First-principles data

formula; space group; case; observed; functional; result
Ni₃PdCr₂P₃; Amm2; -; -; SevenNet-l3i5 (machine-learned potential); "S-wave velocity of the polycrystalline material 2.611 km s⁻¹; θD from the mean sound velocity 386.2 K"
1T-NbTe2; P-3m1; -1% uniaxial strain along [1-100]; "NbTe2 (P-3m1): a = 3.66 Å (nanostructure); unstrained NbTe2 (hexagonal): density = 7.6 g/cm³ (298 K)"; r2SCAN+D3(BJ); "cell length a 3.663 angstrom; cell length c 6.873 angstrom; mass density 7.196 g/cm^3; average nearest-neighbor distance 2.790 angstrom; shortest bond length from Nb to its first coordination sphere 2.790 angstrom; longest center-to-vertex distance in the Nb coordination polyhedron 2.796 angstrom"
Mg3BN3; P4/mmm; +2.4% uniaxial strain along [001]; -; mBJ; calculated lowest direct bandgap 1.551 eV
W3Pt6Co2Cu; Cmmm; -; -; SevenNet-l3i5 (machine-learned potential); bulk modulus 247 GPa
InAgTi₆; Pm3̄; -; -; r2SCAN+D3(BJ)-ATM; N(E) within ~0.4 eV of EF 1.097 states/eV per atom
AgLiPd₂Nb₂; Amm2; -; -; BEEF-vdW; calculated E_gap 0.00 eV
NbTaMo₂C₄; Pmmm; -; -; r2SCAN+SOC; volume 10.8 Å^3/atom
SnNi₃La₂; P6̄m2; on the lattice of La2Ni3Ge; -; HSE06 hybrid DFT; calculated E_gap 0.00 eV
AgW₅; Cmmm; -; -; r2SCAN meta-GGA; E_f 0.49 eV per atom
CuPtMoTi; Pmmm; -; -; r2SCAN meta-GGA; "mass density 11.61 g/cm^3; average nearest-neighbor distance 2.688 angstrom; cell length a 3.710 angstrom; lattice parameter b 3.889 angstrom; cell length c 3.988 angstrom; mean Mo-site bond distance (CN = 12) 2.732 angstrom"
CuNi₂Zr; I4/mmm; -; -; MACE-MPA-0 (machine-learned potential); E_f -0.32 eV per atom
GaAlF₆; R3̄; -; -; r2SCAN meta-GGA; calculated lowest direct bandgap 7.412 eV
ZrHfSe₂Te₂; C2/m; -2.4% biaxial strain in the (100) plane, other dimensions held; -; rev-vdW-DF2; N(E) within ~0.2 eV of EF 0.190 states/eV per atom
P2Te5; Fdd2; -; -; DFT (PBEsol); directional harmonic mean hole mass ⟨1/mh*⟩⁻¹ 0.376 m₀
BSeF; Amm2; -; -; r2SCAN+D3(BJ); volume 19.6 Å^3/atom
ZnMgO₂; P4/nmm; -3% biaxial strain in the (001) plane; -; r2SCAN meta-GGA; "strain energy 17.88 meV per atom; mean biaxial stress (tension positive) -10.65 GPa"